Calculated properties

## Al2NiPtIr2 [P4mm, No. 99]
r2SCAN meta-GGA results
volume per atom: 13.3 Å^3/atom

## Li3Sb [Pm-3n]
WC results
volume per atom: 17.8 Å^3/atom
experiment: Li3Sb (Fm-3m): volume = 17.75 Å³/atom (diffraction)

## Zn2Sn2Se3Te [C2, No. 5]
MACE-MPA-0 (machine-learned potential) results
remark: doubtful: it relaxed to a cell whose proportions differ from the given one's by over 8%
volume per atom: 28.9 Å^3/atom

## Ag2ZnSiS2Se2 [Fmm2]
DFT-LDA results
volume per atom: 21.2 Å^3/atom

## L12 Ir3Nb, +2% [111] uniaxial strain
DFT (PBEsol) results
volume per atom: 14.8 Å^3/atom
experiment: unstrained Ir3Nb (Pm-3m): volume = 14.75 Å³/atom (diffraction)

## Zr3Hf3As3P2N [Cm, No. 8]
N12 results
volume per atom: 17.0 Å^3/atom

## Ca2Ag3Sn [R-3m]
SevenNet-l3i5 (machine-learned potential) results
volume per atom: 23.7 Å^3/atom

## Al4CuPtRu2 [C222, No. 21]
r²SCAN+SOC results
volume per atom: 13.6 Å^3/atom